compound; space group; theory; result; observed
CuVO₃; Pnma, No. 62; r²SCAN+rVV10; theoretical band-gap energy 0.40 eV; -
Rb₂Nb₂P₂S₁₁; P2₁/m, No. 11; r²SCAN; optical dielectric constant calculated with r2SCAN 4.72; -
K2Ba2Pt3; I213; r²SCAN; "ρ 7.26 g/cm³; energy relative to competing phases 218 meV/atom; crystal binding energy relative to isolated atoms 3.69 eV per atom"; -
VRe3Ni2; P-62m; r²SCAN; magnetic moment 0.00 Bohr magnetons per atom; -
YAuSn; P6₃mc, No. 186; GGA-PBE; theoretical band-gap energy 0.00 eV; -
K₄V₂O₇; C2/m, No. 12; r²SCAN+U; "ρ 2.72 g/cm³; energy relative to competing phases 59 meV/atom"; -
BiSnI₂; R3̄m, No. 166; HSE; theoretical band-gap energy 0.00 eV; -
LaVSe₃; Cmcm, No. 63; GGA-PBE; magnetic moment 0.00 Bohr magnetons per atom; -
Ba2P7Te; C2/m; r²SCAN+rVV10; "ρ 3.79 g/cm³; energy relative to competing phases 78 meV/atom; crystal binding energy relative to isolated atoms 3.89 eV per atom"; -
Na₂Tl₃MnS₄; P1, No. 1; r²SCAN; "maximum local magnetic moment 3.89 μ_B; magnetisation μ0M 0.00 T; energy change from FM to the most stable non-FM ordering -13 meV per magnetic atom"; -
LiCo₆P₄; P6̄m2, No. 187; r²SCAN; magnetic moment 0.00 Bohr magnetons per atom; -
P₄O₁₀; I4̄3m, No. 217; r²SCAN+D4; formation energy from the elements -2.08 eV per atom; P4O10 (hexagonal, R3c): formation enthalpy = -2984 kJ/mol (298.15 K, relative to white P)
GdNiSb; P63/mmc; GGA-PBE; "ρ 8.58 g/cm³; energy relative to competing phases 61 meV/atom; crystal binding energy relative to isolated atoms 4.54 eV per atom; density of states at the Fermi energy 0.34 per eV per atom"; -
Zr2ReCo3; C2/m; r²SCAN; magnetic moment 0.25 Bohr magnetons per atom; -
K₂CoO₂; Ibam, No. 72; r²SCAN; magnetic moment 0.00 Bohr magnetons per atom; -
Fe2Ir2Al; I4/mmm; r²SCAN; "anisotropy field μ0H_A (self-consistent r2SCAN) 23.2 T; hardness parameter κ from self-consistent r2SCAN calculations 2.99; theoretical maximum BH product from self-consistent r2SCAN calculations 332 kJ/m³; magnetization μ_0M (r2SCAN) 1.29 T"; -
NbRh; Pmma, No. 51; r²SCAN; average volume per atom 15.7 Å³/atom; volume = 15.25 Å³/atom (diffraction)
Zr₂V₃Al; P6₃/mmc, No. 194; r²SCAN; magnetic moment 0.15 Bohr magnetons per atom; -
Tl₂Te₃; C2/c, No. 15; HSEsol; formation energy from the elements -0.20 eV per atom; formation enthalpy = -90.2 kJ/mol (at 298 K, by electromotive force measurements)
Sr₄FeOS₄; R3̄m, No. 166; r²SCAN; magnetic moment 0.00 Bohr magnetons per atom; -
NH₄Cu₂F₅; Cc, No. 9; HSE; formation energy from the elements -1.40 eV per atom; -
NiAs-type NiTe; P63/mmc; GGA-PBE; magnetic moment 0.00 Bohr magnetons per atom; -
KBaTa2S6; P-6m2; r²SCAN+rVV10; magnetic moment 0.00 Bohr magnetons per atom; -
Ba₃ZnON₂; P4/mmm, No. 123; r²SCAN; "ρ 5.60 g/cm³; energy relative to competing phases 9 meV/atom; crystal binding energy relative to isolated atoms 4.07 eV per atom"; -
K₃AgTe₅; Amm2, No. 38; r²SCAN+rVV10; formation energy from the elements -0.60 eV per atom; -
MnFeO₃; Cc, No. 9; r²SCAN+U; average volume per atom 10.2 Å³/atom; -
Ba₂LaSb₄; R3̄m, No. 166; r²SCAN; magnetic moment 0.00 Bohr magnetons per atom; -
LaIr₂B₂; Fddd, No. 70; r²SCAN; "ρ 11.80 g/cm³; energy relative to competing phases -67 meV/atom; crystal binding energy relative to isolated atoms 6.96 eV per atom; density of states at the Fermi energy 0.41 per eV per atom"; -
TcRhGeAs; P2₁/m, No. 11; GGA-PBEsol; average volume per atom 14.9 Å³/atom; -
BaFe₂Si₂O₈; P31m, No. 157; r²SCAN+U; formation energy from the elements -2.57 eV per atom; -
trirutile-type MnSb₂O₆; -; PBE+U; average volume per atom 12.2 Å³/atom; MnSb2O6 (P321): volume = 11.75 Å³/atom (diffraction)
SbBO₃; R3c, No. 161; HSE; theoretical band-gap energy 4.70 eV; -